Ba2AuBi in Fm-3m, no spin | r2SCAN+rVV10 | cell volume per atom: 35.5 Å^3/atom
AuCd in P63/mmc | r²SCAN | calculated density: 13.61 g/cc | E_compound − E_competing phases: 94 meV per atom | atomisation energy per atom: 2.37 eV per atom | DOS at the Fermi level: 0.35 per eV per atom [experiment: AuCd (trigonal, P31m): density = 14.02 g/cm³ (298 K, X-ray density, X-ray diffraction)]
InAl4P5 in R3m | r²SCAN | formation energy: -0.65 eV per atom
thallium vanadium sulfide (Tl3VS4) in No. 217 | r2SCAN+rVV10 | calculated density: 6.23 g/cc | E_compound − E_competing phases: -82 meV per atom | atomisation energy per atom: 3.76 eV per atom [experiment: density = 6.24 g/cm³ (cubic)]
Cs2NaAlBi2 intermetallic in No. 72 | r2SCAN+rVV10 | net magnetic moment μ: 0.00 μB/atom
CsOH·2H2O in No. 99, compare: structure | GGA-PBEsol | V_PBEsol: 10.96 Å^3/atom | E_f (PBEsol): -1.247 eV per atom [experiment: CsH5O3 (Pca21): volume = 11.31 Å³/atom (diffraction)]
CsNF6 in No. 166 | HSE | computed smallest direct band-gap energy E_g,dir: 4.68 eV
cesium tin fluoride (Cs2SnF6) in No. 164 | r²SCAN | net magnetic moment μ: 0.00 μB/atom
Mg7Bi intermetallic in No. 225 | r2SCAN+rVV10 | calculated density: 3.38 g/cc | atomisation energy per atom: 1.95 eV per atom | DOS at the Fermi level: 0.365 per eV per atom
molybdenum selenide (Mo3Se4) in No. 148, no spin | r²SCAN | elastic shear modulus: 21 GPa | Young's modulus: 51 GPa
YB2C2 in P4/mbm | GGA-PBE | formation energy: -0.45 eV per atom
BeCoF4 in I-4 | r2SCAN+U (remark: the magnetic order is undecided) | net magnetic moment μ: 0.50 μB/atom
calcium manganese sulfide (Ca4MnS5) in No. 166 | r²SCAN | calculated density: 2.85 g/cc | E_compound − E_competing phases: 34 meV per atom | atomisation energy per atom: 4.79 eV per atom
ZrSi2 in Cmcm | GGA-PBE | net magnetic moment μ: 0.00 μB/atom
thallium zinc chloride (Tl3ZnCl5) in No. 225 | r2SCAN+rVV10 | elastic shear modulus: 5 GPa | Young's modulus: 15 GPa
YMnGa in P63/mmc | r²SCAN | calculated density: 5.65 g/cc | E_compound − E_competing phases: 47 meV per atom | atomisation energy per atom: 3.86 eV per atom | DOS at the Fermi level: 0.31 per eV per atom
MgZnBe4N4 in R3m | HSEsol | cell volume per atom: 8.1 Å^3/atom
lead tungsten oxide (Pb2WO5) in No. 107 | GGA-PBE | calculated density: 6.85 g/cc | E_compound − E_competing phases: 68 meV per atom | atomisation energy per atom: 5.41 eV per atom
KVBr3 in Imma | r2SCAN+U+rVV10 | maximum atomic magnetic moment μ_max: 2.59 μB | saturation magnetization: 0.00 T | energy by which FM order is favored over the best competing order: -13 meV per magnetic atom
Os2Be in Pnma | r²SCAN | cell volume per atom: 12.1 Å^3/atom
lithium chromium tin oxide (Li2Cr3SnO8) in No. 166 | r²SCAN | formation energy: -2.22 eV per atom
sodium zinc nitride (NaZnN) in No. 67, species: H2O | r²SCAN | energy released on H2O uptake: 2.96 eV per molecule | first-step H2O uptake by mass: 2.6 %
Cs2AuBi intermetallic in No. 67 | HSE | computed smallest direct band-gap energy E_g,dir: 1.45 eV
Eu2C6S in No. 164 | r²SCAN | elastic shear modulus: 87 GPa | Young's modulus: 210 GPa